| formula | symmetry | case | method | remark | result | experimental value |
|---|---|---|---|---|---|---|
| Ru3ZrN4 | C2/m | - | r2SCAN | - | N(E) within ~0.2 eV of E_F 0.479 states/eV per atom | - |
| L12 Ni3Ge | Pm-3m | - | PBE | doubtful | N(E) within ~0.2 eV of E_F 0.483 states/eV per atom | - |
| InSbPAs | Pmm2 | on the lattice of InGaPAs | PBE | - | N(E) within ~0.2 eV of E_F 0.483 states/eV per atom | - |
| In2GaTe2Se | Immm | - | PBEsol+D3(BJ) | - | N(E) within ~0.2 eV of E_F 0.365 states/eV per atom | - |
| AgMo | Cmmm | -2.4% biaxial strain in the (010) plane | LAK | - | N(E) within ~0.2 eV of E_F 0.734 states/eV per atom; mean magnitude of the group velocity on the Fermi surface 5.578 10⁵ m/s | - |
| Co2Fe3Mn3 | P-4m2 | - | PBEsol | doubtful | N(E) within ~0.2 eV of E_F 0.879 states/eV per atom; spin polarisation in the vicinity of the Fermi level 42.65 %; maximum local spin moment 2.505 Bohr magnetons | - |
| L12-ordered PtFe3 | - | - | PBEsol | - | N(E) within ~0.2 eV of E_F 1.089 states/eV per atom; mean magnitude of the group velocity on the Fermi surface 2.927 10⁵ m/s; spin polarisation in the vicinity of the Fermi level -59.42 %; maximum local spin moment 2.663 Bohr magnetons | ordered moment 2.7 μB (for Fe) |
| NiRu3GeSi3 | Pm | - | PW91 | - | N(E) within ~0.2 eV of E_F 0.417 states/eV per atom | - |
| rock-salt TiN | - | - | PBE | - | N(E) within ~0.2 eV of E_F 0.421 states/eV per atom; mean magnitude of the group velocity on the Fermi surface 7.095 10⁵ m/s | - |
| TaW4N5 | P-6m2 | on the lattice of TaNb4N5 | PBE | - | N(E) within ~0.2 eV of E_F 0.464 states/eV per atom | - |
| Ta2Co | I4/mcm | - | r2SCAN | - | N(E) within ~0.2 eV of E_F 0.854 states/eV per atom | - |
| MnNiSbI | P3m1 | - | LDA | - | N(E) within ~0.2 eV of E_F 0.552 states/eV per atom; mean magnitude of the group velocity on the Fermi surface 3.785 10⁵ m/s; spin polarisation in the vicinity of the Fermi level 22.47 %; maximum local spin moment 3.858 Bohr magnetons | - |
| Pb5C4Ge | Imm2 | - | r2SCAN | - | N(E) within ~0.2 eV of E_F 0.104 states/eV per atom | - |
| VTiTa3C5 | I4mm | +2.25% uniaxial strain along [001], other dimensions held | PBE | - | N(E) within ~0.2 eV of E_F 0.426 states/eV per atom; total energy per atom referenced to zero strain 10.04 meV/atom; uniaxial stress σ (positive in tension) 12.86 GPa | - |
| Mn2LiNaS4 | Pm | -3% biaxial strain in the (001) plane | PBE | - | N(E) within ~0.2 eV of E_F 0.452 states/eV per atom; spin polarisation in the vicinity of the Fermi level 99.99 %; maximum local spin moment 3.711 Bohr magnetons; total energy per atom referenced to zero strain 6.572 meV/atom; average in-plane stress (tensile positive) -1.712 GPa | - |
| BiAuSe2 | P3m1 | at 8 GPa | r2SCAN | - | N(E) within ~0.2 eV of E_F 0.677 states/eV per atom | - |
| Pt3Se4Te2 | P3m1 | +2% biaxial strain in the (0001) plane | LDA | - | N(E) within ~0.2 eV of E_F 0.320 states/eV per atom; total energy per atom referenced to zero strain 9.436 meV/atom; average in-plane stress (tensile positive) 3.737 GPa | - |
| CrZr4N5 | I4/m | - | LAK | - | N(E) within ~0.2 eV of E_F 0.308 states/eV per atom; spin polarisation in the vicinity of the Fermi level 14.37 %; maximum local spin moment 3.029 Bohr magnetons | - |
| Ba2NbRuO6 | Fm-3m | - | r2SCAN | - | N(E) within ~0.2 eV of E_F 0.321 states/eV per atom; spin polarisation in the vicinity of the Fermi level -99.90 %; maximum local spin moment 0.818 Bohr magnetons | - |
| MoVSe3Te | P3m1 | on the lattice of WMoSe3Te | rev-vdW-DF2 | - | N(E) within ~0.2 eV of E_F 0.343 states/eV per atom; spin polarisation in the vicinity of the Fermi level -38.97 %; maximum local spin moment 0.873 Bohr magnetons | - |
| SnMoS4 | Cm | -0.8% uniaxial strain along [010] | PBE+D3(BJ) | - | N(E) within ~0.2 eV of E_F 0.343 states/eV per atom; total energy per atom referenced to zero strain 0.516 meV/atom; uniaxial stress σ (positive in tension) -0.981 GPa | - |
| In3PSb2 | I4/mmm | +1.6% uniaxial strain along [100] | r2SCAN+D3(BJ) | - | N(E) within ~0.2 eV of E_F 0.557 states/eV per atom | - |
| MoWN2Br2 | P-6m2 | on the lattice of WMoN2Cl2 | LDA | - | N(E) within ~0.2 eV of E_F 0.606 states/eV per atom | - |
| Zr3N2 | R-3c | +3.6% shear strain between [0001] and [1-100] | PBE | - | N(E) within ~0.2 eV of E_F 0.431 states/eV per atom; total energy per atom referenced to zero strain 6.840 meV/atom; shear stress component 4.138 GPa | - |